Simulation summary

SnF4 (space group #139)
functional: revPBE+D3
computed band gap: 3.27 eV

delafossite CuGaO2 (space group R-3m)
functional: r2SCAN0
computed band gap: 3.58 eV
experimental value: band gap 2.55 eV (powder, optical absorption)

CrF3 (space group #167)
functional: r2SCAN+D3
remark: D3 may have made this false
computed band gap: 3.01 eV

Cs3Nb2AsSe11 (space group #9), geometry from r2SCAN plus rVV10 nonlocal correlation
functional: G₀W₀@r2SCAN, plus r2SCAN's shift by spin-orbit coupling
computed band gap: 2.38 eV

haydeeite (Cu3Mg(OH)6Cl2)
functional: HSE06+D3
computed band gap: 3.82 eV

CsBa2SnS4Cl (space group P21/c), on the r2SCAN+rVV10 structure
functional: r2SCAN0
computed band gap: 4.77 eV
experimental value: CsBa2SnS4Cl (α, monoclinic): band gap 2.6 eV

ErPO4 (space group I41/amd)
functional: r2SCANh
remark: 4f levels left out
computed band gap: 7.93 eV

In2Te3 (space group #44)
functional: AM05
computed band gap: 0.15 eV
experimental value: In2Te3 (sphalerite, high-temperature, F-43m): band gap 1.0 eV (298 K, approximate)

hexagonal Na3Sb, geometry from r2SCAN plus rVV10 nonlocal correlation
functional: B3LYP
computed band gap: 1.49 eV
experimental value: band gap 1.1 eV (hexagonal, Na3As type, n-type)

Ba2ZrS4 (space group #139)
functional: LAK
computed band gap: 1.18 eV

Zn3In2S6 (space group P3m1), on the r2SCAN+rVV10 structure
functional: PBE0
computed band gap: 1.38 eV
experimental value: band gap 2.8 eV (optical absorption)

full-Heusler Ru2TiSn
functional: optB88-vdW
computed band gap: 0.00 eV